Simulation summary

At the r2SCAN+rVV10 level, In2TeS5 (Pnma, no. 62) shows a volume per atom of 24 Å³ per atom.
According to r2SCAN+rVV10, RhAsS (P2_13, no. 198) has a volume per atom of 16 Å³ per atom.
At the r2SCAN level, ScOsGe (P-62m) shows a volume per atom of 16 Å³ per atom.
At the r2SCAN level, PtIr2V3 (P4/mmm, no. 123) shows a volume per atom of 14 Å³ per atom.
According to r2SCAN, LiTi3C2O2 (R-3m) has a volume per atom of 10 Å³ per atom.
According to HSE06, Ta3ScS6 (P6_3/mcm, no. 193) has a volume per atom of 19 Å³ per atom.
According to r2SCAN, LaY2Si6N11 (P4bm) has a volume per atom of 12 Å³ per atom.
According to HSE06, braggite Pt3PdS4 has a volume per atom of 17 Å³ per atom.
According to r2SCAN, Zn2SiO4 (Pc, no. 7) has a volume per atom of 12 Å³ per atom. As measured, Zn2SiO4 (R-3) has a volume of 12.52 Å³/atom (diffraction).
According to PBEsol, WMgHoLiN4 (Pc, no. 7) has a volume per atom of 13 Å³ per atom.
According to r2SCAN+rVV10, In4ZnON4 (Cmc2_1, no. 36) has a volume per atom of 15 Å³ per atom.
At the r2SCAN level, MgCu4Sb2 (P4/mmm) shows a volume per atom of 17 Å³ per atom.
At the r2SCAN level, AlTlO3 (Pnma, no. 62) shows a volume per atom of 10 Å³ per atom.
At the r2SCAN+rVV10 level, CsKSn2Sb2 (P3m1) shows a volume per atom of 38 Å³ per atom.
At the r2SCAN level, BaTeO3 (P4_1, no. 76) shows a volume per atom of 19 Å³ per atom. In the lab, BaTeO3 (P21/m) shows a volume of 18.76 Å³/atom (diffraction).
At the HSE06 level, sphalerite ZnSe shows a volume per atom of 23 Å³ per atom. Experimentally, ZnSe (F-43m) has a volume of 22.76 Å³/atom (diffraction).
According to HSE06, SnZr3O8 (Pmmm, no. 47) has a volume per atom of 13 Å³ per atom.
According to r2SCAN+rVV10, HgBe2P2 (P-3m1, no. 164) has a volume per atom of 15 Å³ per atom.
At the r2SCAN level, ScZrNb13 (I4mm) shows a volume per atom of 19 Å³ per atom.
According to r2SCAN+rVV10, γ-SeO2 has a volume per atom of 14 Å³ per atom. When SeO2 (P42/mbc) is measured, the volume is 14.65 Å³/atom (173 K, diffraction).
According to r2SCAN, Th3SrSi8 (P6/mmm, no. 191) has a volume per atom of 21 Å³ per atom.
According to r2SCAN, NbTi4O5 (C2/m, no. 12) has a volume per atom of 11 Å³ per atom.
At the r2SCAN level, GeTe2 (I41/acd) shows a volume per atom of 37 Å³ per atom.
According to r2SCAN, LiHf6N8 (Fm-3m) has a volume per atom of 12 Å³ per atom.